First-principles data

Calculations on Cd3Pd [I4/mmm] with BEEF-vdW yield a V/N of 20 Å³ per atom.

With PET-OMAD-S (machine-learned potential), we obtain for cubic RhPt3 [#221] (at p = 6 GPa) a V/N of 14 Å³ per atom.

Calculations on h-boron nitride [#194] (uniaxially strained by -1.5% along [1-100]) with rVV10 yield a V/N of 9 Å³ per atom. Experiment gives unstrained BN (P63/mmc) a volume of 9.04 Å³/atom (diffraction).

Calculations on tetragonal AlNb2 [#139] with r²SCAN yield a V/N of 17 Å³ per atom.

Calculations on trigonal SnPb2Se2Te [#164] (+4.5% equibiaxial strain in (10-10)) with HISS yield a V/N of 32 Å³ per atom.

Calculations on rhombohedral ordered Ge0.5Si3.5C [#160] (at p = 4 GPa) with SG4 yield a V/N of 15 Å³ per atom.

Calculations on Ti3Mo2Al [P4/mmm] with EAM (force field) (remark: doubtful: it relaxed to a cell whose proportions differ from the given one's by over 8%) yield a V/N of 17 Å³ per atom.

With r²SCAN, we obtain for CdZn3S3Te [P3m1] (at 2 GPa) a V/N of 23 Å³ per atom.

Calculations on PtAu2Hg [Cmm2] with BEEF-vdW yield a V/N of 19 Å³ per atom.

With r2SCAN+rVV10, we obtain for MnGaGe [P4/nmm] (-2.4% uniaxial strain along [100]) a V/N of 15 Å³ per atom.

Calculations on AgAl4 [P-6m2] with MS1 yield a V/N of 17 Å³ per atom.

Calculations on monoclinic SnZrHfS6 [#8] (+2% equibiaxial strain in (001)) with rVV10 yield a V/N of 24 Å³ per atom.

With PET-OMat-S (machine-learned potential), we obtain for orthorhombic Pd2Au5Ni [#21] a V/N of 16 Å³ per atom.

Calculations on trigonal TiSi5C6 [#156] with PET-MAD-S 1.6 (machine-learned potential) yield a V/N of 11 Å³ per atom.

Calculations on tetragonal ordered Cd0.5Zn0.5Se [#115] with Stillinger-Weber (force field) yield a V/N of 25 Å³ per atom.

Calculations on Cu2InAlOSe3 [P1] with r2SCAN+D3(BJ)-ATM yield a V/N of 20 Å³ per atom.

With LDA, we obtain for monoclinic Te4Sb3AsI4 [#8] a V/N of 34 Å³ per atom.

With r²SCAN, we obtain for PbFI [P4/nmm] a V/N of 28 Å³ per atom. Experiment gives it a volume of 26.33 Å³/atom (293 K, diffraction).

With PBEsol0, we obtain for cubic germanium monotelluride a V/N of 26 Å³ per atom. As measured, it has a volume of 26.81 Å³/atom (diffraction).

Calculations on monoclinic Al3Ga2BN2As4 [#8] with PET-MAD-S 1.6 (machine-learned potential) yield a V/N of 17 Å³ per atom.

Calculations on tetragonal ordered Ir2Ge0.5Si0.5 [#99] with LDA yield a V/N of 14 Å³ per atom.

With PET-OMat-S (machine-learned potential), we obtain for Zr4C2SbTe [P-6m2] a V/N of 18 Å³ per atom.

With r²SCAN, we obtain for PtNi2Si3 [P4/mmm] a V/N of 12 Å³ per atom.

With MACE-MPA-0 (machine-learned potential), we obtain for orthorhombic AuLaOS [#67] a V/N of 19 Å³ per atom.